DFT results

We ran r2SCAN+rVV10 on GaGeS (space group #166) and found that its shear modulus is 26.5 GPa, its Young's modulus is 65.7 GPa, its Poisson ratio is 0.24, its density is 4.36 g/cm³, its hydrostatic bulk modulus is 36.6 GPa and its universal anisotropy index is 1.9.
When Ag₂TiF₇ (space group #15) is calculated with r2SCAN, the shear modulus is 23.9 GPa, the Young's modulus is 61.9 GPa, the Poisson ratio is 0.30, the density is 5.13 g/cm³, the hydrostatic bulk modulus is 41.7 GPa and the universal anisotropy index is 1.6.
We ran r2SCAN+rVV10 on thiourea (CH₄N₂S) (space group #62) and found that its shear modulus is 5.3 GPa, its Young's modulus is 13.9 GPa, its Poisson ratio is 0.31, its density is 1.53 g/cm³, its hydrostatic bulk modulus is 12.1 GPa and its universal anisotropy index is 4.9. As measured, it has a bulk modulus of 8 GPa (single crystal, 293 K, from the Brillouin elastic constants of Benoit & Chapelle).
We ran r2SCAN+rVV10 on Sr₂MgSbAs (space group #36) and found that its shear modulus is 25.5 GPa, its Young's modulus is 63.3 GPa, its Poisson ratio is 0.24, its density is 4.22 g/cm³, its hydrostatic bulk modulus is 40.1 GPa and its universal anisotropy index is 0.36.
We ran r2SCAN on Mg3Ag13 (space group P4mm) and found that its shear modulus is 32.3 GPa, its Young's modulus is 86.7 GPa, its Poisson ratio is 0.34, its density is 8.80 g/cm³, its hydrostatic bulk modulus is 92.0 GPa and its universal anisotropy index is 1.5.
We ran r2SCAN on Sr₄N₂Se (space group #63) and found that its shear modulus is 28.1 GPa, its Young's modulus is 71.9 GPa, its Poisson ratio is 0.28, its density is 4.50 g/cm³, its hydrostatic bulk modulus is 53.7 GPa and its universal anisotropy index is 0.17.
When BaAsF (space group #63) is calculated with r2SCAN+rVV10, the shear modulus is 26.6 GPa, the Young's modulus is 67.8 GPa, the Poisson ratio is 0.27, the density is 5.42 g/cm³, the hydrostatic bulk modulus is 49.1 GPa and the universal anisotropy index is 0.63.
We ran r2SCAN on Ti₂Ta₃Nb₂ (space group #12) and found that its shear modulus is 45.8 GPa, its Young's modulus is 126 GPa, its Poisson ratio is 0.37, its density is 11 g/cm³, its hydrostatic bulk modulus is 166 GPa and its universal anisotropy index is 0.18.
When SrRu₂O₈ (space group #148) is calculated with r2SCAN, the shear modulus is 13.7 GPa, the Young's modulus is 34.5 GPa, the Poisson ratio is 0.26, the density is 3.97 g/cm³, the hydrostatic bulk modulus is 24.1 GPa and the universal anisotropy index is 4.3.
When C₁₄H₁₀N₄ (space group #2) is calculated with r2SCAN+rVV10, the shear modulus is 7.6 GPa, the Young's modulus is 19.9 GPa, the Poisson ratio is 0.32, the density is 1.49 g/cm³, the hydrostatic bulk modulus is 13.9 GPa and the universal anisotropy index is 8.4.
We ran r2SCAN on Hf₂TiGa (space group #123) and found that its shear modulus is 60.1 GPa, its Young's modulus is 152 GPa, its Poisson ratio is 0.26, its density is 10.6 g/cm³, its hydrostatic bulk modulus is 107 GPa and its universal anisotropy index is 0.90.
When Cu4AuSb (space group F-43m) is calculated with r2SCAN, the shear modulus is 39.9 GPa, the Young's modulus is 109 GPa, the Poisson ratio is 0.36, the density is 11 g/cm³, the hydrostatic bulk modulus is 131 GPa and the universal anisotropy index is 0.21.
We ran r2SCAN on ZrNi2Ir (space group P4/mmm) and found that its shear modulus is 102 GPa, its Young's modulus is 263 GPa, its Poisson ratio is 0.29, its density is 12 g/cm³, its hydrostatic bulk modulus is 211 GPa and its universal anisotropy index is 0.45.
We ran r2SCAN on Fe₄Co₃Ir (space group #123) and found that its shear modulus is 106 GPa, its Young's modulus is 271 GPa, its Poisson ratio is 0.28, its density is 10.2 g/cm³, its hydrostatic bulk modulus is 207 GPa and its universal anisotropy index is 0.76.
When KGa3 (space group I-4m2) is calculated with r2SCAN, the shear modulus is 25.1 GPa, the Young's modulus is 62.2 GPa, the Poisson ratio is 0.24, the density is 4.33 g/cm³, the hydrostatic bulk modulus is 39.3 GPa and the universal anisotropy index is 1.2.
When Zr3NiPdPtAl3 (space group P-6) is calculated with r2SCAN, the shear modulus is 74.0 GPa, the Young's modulus is 191 GPa, the Poisson ratio is 0.29, the density is 7.71 g/cm³, the hydrostatic bulk modulus is 154 GPa and the universal anisotropy index is 0.53.
When Mg₅Ga₄Sn (space group #123) is calculated with r2SCAN, the shear modulus is 18.4 GPa, the Young's modulus is 49.5 GPa, the Poisson ratio is 0.34, the density is 4.41 g/cm³, the hydrostatic bulk modulus is 52.7 GPa and the universal anisotropy index is 0.18.
We ran r2SCAN on PbCdOCl2 (space group P21/c) and found that its shear modulus is 13.4 GPa, its Young's modulus is 35.1 GPa, its Poisson ratio is 0.31, its density is 5.88 g/cm³, its hydrostatic bulk modulus is 29.8 GPa and its universal anisotropy index is 0.55.
When Hf₃NiGa₂Al₃ (space group #189) is calculated with r2SCAN, the shear modulus is 85.4 GPa, the Young's modulus is 212 GPa, the Poisson ratio is 0.24, the density is 9.12 g/cm³, the hydrostatic bulk modulus is 137 GPa and the universal anisotropy index is 0.41.
When Y3Cu2Ag (space group P4/mmm) is calculated with r2SCAN, the shear modulus is 34.4 GPa, the Young's modulus is 89.4 GPa, the Poisson ratio is 0.30, the density is 6.38 g/cm³, the hydrostatic bulk modulus is 74.0 GPa and the universal anisotropy index is 0.01.
When HoCrO4 (space group I41/a) is calculated with r2SCAN+U, the shear modulus is 65.2 GPa, the Young's modulus is 173 GPa, the Poisson ratio is 0.33, the density is 6.74 g/cm³, the hydrostatic bulk modulus is 163 GPa and the universal anisotropy index is 0.54.
When MnFeNb₄O₁₂ (space group #4) is calculated with r2SCAN+U, the shear modulus is 59.8 GPa, the Young's modulus is 158 GPa, the Poisson ratio is 0.33, the density is 5.32 g/cm³, the hydrostatic bulk modulus is 151 GPa and the universal anisotropy index is 0.14.
We ran r2SCAN+U on Co₂O₃F (space group #64) and found that its shear modulus is 92.2 GPa, its Young's modulus is 239 GPa, its Poisson ratio is 0.29, its density is 5.24 g/cm³, its hydrostatic bulk modulus is 191 GPa and its universal anisotropy index is 0.81.
We ran r2SCAN on Mg2MnTi3S8 (space group R-3m) and found that its shear modulus is 27.2 GPa, its Young's modulus is 73.2 GPa, its Poisson ratio is 0.35, its density is 3.00 g/cm³, its hydrostatic bulk modulus is 79.8 GPa and its universal anisotropy index is 1.1.
We ran r2SCAN+rVV10 on Nb2CTeS (space group P3m1) and found that its shear modulus is 50.0 GPa, its Young's modulus is 122 GPa, its Poisson ratio is 0.22, its density is 6.70 g/cm³, its hydrostatic bulk modulus is 61.9 GPa and its universal anisotropy index is 3.2.
We ran r2SCAN on LaIrGaN (space group #129) and found that its shear modulus is 45.3 GPa, its Young's modulus is 123 GPa, its Poisson ratio is 0.35, its density is 9.85 g/cm³, its hydrostatic bulk modulus is 136 GPa and its universal anisotropy index is 0.29.
When YbFe4P12 (space group Im-3) is calculated with r2SCAN, the shear modulus is 127 GPa, the Young's modulus is 300 GPa, the Poisson ratio is 0.18, the density is 5.46 g/cm³, the hydrostatic bulk modulus is 159 GPa and the universal anisotropy index is 0.01. In the lab, it shows a bulk modulus of 167 GPa (filled skutterudite, high-pressure X-ray diffraction).
When VFeB₄ (space group #191) is calculated with r2SCAN, the shear modulus is 164 GPa, the Young's modulus is 398 GPa, the Poisson ratio is 0.21, the density is 5.41 g/cm³, the hydrostatic bulk modulus is 208 GPa and the universal anisotropy index is 1.0.
When Hf5TiN5 (space group C2/m) is calculated with r2SCAN, the shear modulus is 139 GPa, the Young's modulus is 351 GPa, the Poisson ratio is 0.26, the density is 12.4 g/cm³, the hydrostatic bulk modulus is 247 GPa and the universal anisotropy index is 0.03.
When TiPd₇ (space group #139) is calculated with r2SCAN, the shear modulus is 66.8 GPa, the Young's modulus is 179 GPa, the Poisson ratio is 0.34, the density is 11.1 g/cm³, the hydrostatic bulk modulus is 187 GPa and the universal anisotropy index is 1.2.
We ran r2SCAN on YAgPb (space group #189) and found that its shear modulus is 36.3 GPa, its Young's modulus is 93.3 GPa, its Poisson ratio is 0.29, its density is 9.09 g/cm³, its hydrostatic bulk modulus is 72.4 GPa and its universal anisotropy index is 0.27.
We ran r2SCAN+rVV10 on SrLaPt (space group #59) and found that its shear modulus is 14.2 GPa, its Young's modulus is 35.9 GPa, its Poisson ratio is 0.27, its density is 6.38 g/cm³, its hydrostatic bulk modulus is 21.9 GPa and its universal anisotropy index is 1.2.